DFT results

1. 2H-carborundum in P63mc: PET-OMat-S (machine-learned potential) volume 10.5 Å³/atom; vs lab value: volume = 10.34 Å³/atom (diffraction)
2. Ge3Si3N8 in P-6, +3% uniaxial strain along [0001]: PBEsol volume 11.6 Å³/atom
3. HfO6Pb2Ti in R3m: PBE+U volume 13.7 Å³/atom
4. Pd2GeSi in Pmm2: PET-OMat-S (machine-learned potential) volume 16.9 Å³/atom